Calculations on B1 InN with MACE-MPA-0 (machine-learned potential) (remark: without LO-TO splitting) yield a highest zone-center phonon of 212 cm⁻¹. Experimentally, InN (F-43m) has a highest zone-centre phonon of 457 cm⁻¹ (film, Raman scattering).
With GGA-PBEsol, we obtain for As2Cd2Sr [P-3m1] (+2.4% biaxial strain in (0001), no Poisson relaxation) (remark: without LO-TO splitting) a highest zone-center phonon of 156 cm⁻¹.
With rVV10, we obtain for ReSeTe [P-3m1] (remark: without LO-TO splitting) a highest zone-center phonon of 232 cm⁻¹.
Calculations on 4H-SZn with CHGNet 0.3.0 (machine-learned potential) (remark: without LO-TO splitting) yield a highest zone-center phonon of 275 cm⁻¹. As measured, SZn (F-43m) has a highest zone-centre phonon of 277 cm⁻¹ (Raman scattering at room temperature).
Calculations on C2MoSi [P3m1] (biaxially strained by +0.8% in the (0001) plane) with PET-OMat-S (machine-learned potential) (remark: without LO-TO splitting) yield a highest zone-center phonon of 764 cm⁻¹.
Calculations on Al4Se3S [P3m1] with PET-OMat-S+D3(BJ) (machine-learned potential) (remark: without LO-TO splitting) yield a highest zone-center phonon of 463 cm⁻¹.
Calculations on S8SbTa [P422] with PET-OMat-S (machine-learned potential) (remark: without LO-TO splitting) yield a highest zone-center phonon of 410 cm⁻¹.
With GGA-PBE, we obtain for Ba2O6PbTi [Fm-3m] (remark: without LO-TO splitting) a highest zone-center phonon of 684 cm⁻¹.
With GFN1-xTB (tight binding), we obtain for GeN8Si4Sn [Pm] (remark: without LO-TO splitting) a highest zone-center phonon of 939 cm⁻¹.
Calculations on PrCu3C2 [P6/mmm] with PET-OMat-S (machine-learned potential) (remark: without LO-TO splitting) yield a highest zone-center phonon of 320 cm⁻¹.
Calculations on AlCGaO [P3m1] with GGA-PBEsol (remark: without LO-TO splitting) yield a highest zone-center phonon of 659 cm⁻¹.
Calculations on Al2Ni [I4/mmm] with GGA-PBEsol (remark: without LO-TO splitting) yield a highest zone-center phonon of 453 cm⁻¹.
Calculations on BGaP2 [R3m] (+2% biaxial strain in (0001), no Poisson relaxation) with GGA-PBE (remark: without LO-TO splitting) yield a highest zone-center phonon of 701 cm⁻¹.
With PET-OMat-S (machine-learned potential), we obtain for HfNbSiGe [Pmmm] (remark: without LO-TO splitting) a highest zone-center phonon of 333 cm⁻¹.
Calculations on NbO4P [Cmcm] with GGA-PBE (remark: without LO-TO splitting) yield a highest zone-center phonon of 1017 cm⁻¹.
With MACE-MPA-0+D3(BJ) (machine-learned potential), we obtain for HgZnS2 [P3m1] (remark: without LO-TO splitting) a highest zone-center phonon of 321 cm⁻¹.
With MACE-MPA-0 (machine-learned potential), we obtain for Hf2N5Ti2V [I4/mmm] (remark: without LO-TO splitting) a highest zone-center phonon of 629 cm⁻¹.
Calculations on β-N4Si3 [P6_3/m] (5 GPa) with SevenNet-l3i5 (machine-learned potential) (remark: without LO-TO splitting) yield a highest zone-center phonon of 1042 cm⁻¹. In experiments on N4Si3 (beta, P63/m) at ambient pressure, the highest zone-centre phonon is 1045 cm⁻¹ (ceramic, 300 K, micro-Raman).
With MACE-MPA-0 (machine-learned potential), we obtain for Cd5S3SeTe [Imm2] (remark: without LO-TO splitting) a highest zone-center phonon of 253 cm⁻¹.
With SevenNet-0 (machine-learned potential), we obtain for BrNNb [Pmn2_1] (remark: without LO-TO splitting) a highest zone-center phonon of 560 cm⁻¹.
Calculations on Ba2O9SrTi3 [Amm2] with rigid-ion Morse (force field) (remark: doubtful; without LO-TO splitting) yield a highest zone-center phonon of 695 cm⁻¹.
Calculations on OSn [Pmn2_1] with PET-OMat-S+D3(BJ) (machine-learned potential) (remark: without LO-TO splitting) yield a highest zone-center phonon of 465 cm⁻¹.
Calculations on BaO6SrTi2 [Amm2] (+2.4% biaxial strain in (001), no Poisson relaxation) with rigid-ion Morse (force field) (remark: doubtful; without LO-TO splitting) yield a highest zone-center phonon of 676 cm⁻¹.
Calculations on zinc-blende InAs [F-43m] (-3% biaxial strain in the (001) plane) with GGA-PBEsol (remark: without LO-TO splitting) yield a highest zone-center phonon of 218 cm⁻¹. In the lab, unstrained InAs (zinc blende, F-43m) shows a highest zone-centre phonon of 218.7 cm⁻¹ (300 K, micro-Raman backscattering).
With PET-MAD-S 1.6+D3(BJ) (machine-learned potential), we obtain for a sheet of Se2Zr (uniaxial strain ε_yy = +3%, y in-plane and ⊥ shortest lattice vector) (remark: without LO-TO splitting) a highest zone-center phonon of 250 cm⁻¹.
With WC, we obtain for rhombohedral Sb [R-3m] (biaxially strained by +0.75% in the (0001) plane) (remark: without LO-TO splitting) a highest zone-center phonon of 134 cm⁻¹. Measurements on unstrained Sb (R-3m) find a highest zone-centre phonon of 150.8 cm⁻¹ (single crystal, 290 K, femtosecond pump-probe reflectivity).
With PET-OMat-S+D3(BJ) (machine-learned potential), we obtain for InN5Sc2Y2 [R3m] (remark: without LO-TO splitting) a highest zone-center phonon of 603 cm⁻¹.
With SCAN, we obtain for AlSb (remark: without LO-TO splitting) a highest zone-center phonon of 320 cm⁻¹. In the lab, it shows a highest zone-centre phonon of 319 cm⁻¹ (infrared reststrahlen reflectivity).
With GGA-PBEsol, we obtain for AsBInN [R3m] (keeping the GaBNAs lattice) (remark: without LO-TO splitting) a highest zone-center phonon of 1085 cm⁻¹.
Calculations on Ge2SiC [P-6m2] (at 1 GPa) with rev-vdW-DF2 (remark: without LO-TO splitting) yield a highest zone-center phonon of 491 cm⁻¹.
With r²SCAN, we obtain for Al2Ga2P3Sb [Pm] (remark: without LO-TO splitting) a highest zone-center phonon of 438 cm⁻¹.
With vdW-DF-C09, we obtain for ReO3-type O3W (under uniaxial strain of -3% in the [110] direction) (remark: without LO-TO splitting) a highest zone-center phonon of 648 cm⁻¹.